[DFT (PBE)] Al₂CaGe₂ (P3̄m1): V/N = 22.0 Å³ per atom; vs measured: volume = 21.68 Å³/atom (293 K, diffraction)
[DFT (PBEsol)] Ti2CS (P63/mmc), +2% biaxial strain in the (0001) plane: V/N = 12.4 Å³ per atom; vs measured: unstrained Ti2CS (P63/mmc): volume = 12.49 Å³/atom (diffraction)
[DFT (PBEsol)] AgTaO3 (R-3c): V/N = 12.0 Å³ per atom; vs measured: AgTaO3 (R3c): volume = 12.10 Å³/atom (diffraction)
[PET-OMat-S (machine-learned potential)] indium(III) phosphide: V/N = 26.5 Å³ per atom; vs measured: volume = 25.27 Å³/atom (diffraction)
[DFT (PBEsol)] ordered AlAs₀.₅Sb₀.₅ (P4̄m2), P = 2 GPa: V/N = 25.2 Å³ per atom
[DFT (PBEsol)] zinc-blende SiGe (F-43m), at 2 GPa: V/N = 21.0 Å³ per atom
[DFT (PBEsol)] InGaAlSb3 (Imm2): V/N = 30.8 Å³ per atom
[PBE+D4] ordered In₀.₂₅Ga₀.₅Al₀.₂₅As (P4̄m2): V/N = 24.3 Å³ per atom
[SCAN] antifluorite lithia, P = 8 GPa: V/N = 7.6 Å³ per atom; vs measured: Li2O (Fm-3m) at ambient pressure: volume = 8.22 Å³/atom (diffraction)
[DFT (r2SCAN)] AgAl₃Ni (P3m1): V/N = 15.4 Å³ per atom
[SCAN] L12 AuCu3 (Pm-3m), at 8 GPa: V/N = 12.2 Å³ per atom; vs measured: AuCu3 (Pm-3m) at ambient pressure: volume = 13.08 Å³/atom (diffraction)
[DFT (r2SCAN)] ScCu2 (I4/mmm): V/N = 14.8 Å³ per atom
[DFT (PBEsol)] Hf₃N₄V (P4/mmm): V/N = 10.8 Å³ per atom
[MACE-MPA-0 (machine-learned potential)] Al₃Ru₄Ti (Im3̄m): V/N = 13.9 Å³ per atom
[DFT (PBEsol)] ordered HgTe₀.₇₅S₀.₂₅ (P4̄3m): V/N = 32.2 Å³ per atom
[DFT (r2SCAN)] cubic titanium monocarbide: V/N = 10.1 Å³ per atom; vs measured: volume = 10.13 Å³/atom (diffraction)
[GFN1-xTB (tight binding)] β-elemental tin, P = 1.5 GPa: V/N = 21.9 Å³ per atom; vs measured: Sn (I41/amd) at ambient pressure: volume = 27.06 Å³/atom (298 K, diffraction)
[PET-MAD-S 1.6 (machine-learned potential)] Cu₂TaW (Fm3̄m): V/N = 14.1 Å³ per atom
[DFT (PBEsol)] NaCl-type potassium iodide, P = 4 GPa: V/N = 35.3 Å³ per atom; vs measured: KI (Fm-3m) at ambient pressure: volume = 43.78 Å³/atom (diffraction)
[DFT (PBEsol)] zinc-blende carborundum, uniaxial strain ε = -2.4% along [110]: V/N = 10.2 Å³ per atom; vs measured: unstrained SiC (F-43m): volume = 10.35 Å³/atom (diffraction)
[PET-OMAD-S (machine-learned potential)] KAuTe (P63/mmc): V/N = 30.8 Å³ per atom; vs measured: volume = 30.36 Å³/atom (diffraction)
[PET-OMAD-S (machine-learned potential)] CsCl-type MgTl: V/N = 23.5 Å³ per atom; vs measured: volume = 23.88 Å³/atom (diffraction)
[DFT (LDA)] AgMgSn (F4̄3m): V/N = 21.5 Å³ per atom
[bond-order (force field)] zinc telluride, P = 4.5 GPa: V/N = 25.7 Å³ per atom; vs measured: ZnTe (F-43m) at ambient pressure: volume = 28.08 Å³/atom (diffraction)
[DFT (r2SCAN)] Sn2CuIn (P-6m2): V/N = 23.6 Å³ per atom
[MACE-MPA-0 (machine-learned potential)] L12 Co₃Ta (Pm3̄m): V/N = 12.2 Å³ per atom; vs measured: volume = 12.36 Å³/atom (diffraction)
[DFT (PBEsol)] KInSe2 (I4/mcm): V/N = 27.8 Å³ per atom; vs measured: KInSe2 (C2/c): volume = 31.17 Å³/atom (diffraction)
[PET-MAD-S 1.6 (machine-learned potential)] NbW₃ (P4/mmm): V/N = 16.4 Å³ per atom
[DFT (PBEsol)] magnesium germanium nitride (R3̄m), uniaxial strain ε = +0.8% along [0001]: V/N = 9.5 Å³ per atom
[DFT (LDA)] O₈PbSrW₂ (I4̄): V/N = 13.9 Å³ per atom
[DFT (LDA)] ordered Ga₀.₅Al₀.₅N (P4/mmm), uniaxial strain ε = -1% along [001]: V/N = 8.8 Å³ per atom
[DFT (PBEsol)] tetragonal platinum monosulfide, P = 3 GPa: V/N = 17.9 Å³ per atom; vs measured: PtS (P42/mmc) at ambient pressure: volume = 18.36 Å³/atom (diffraction)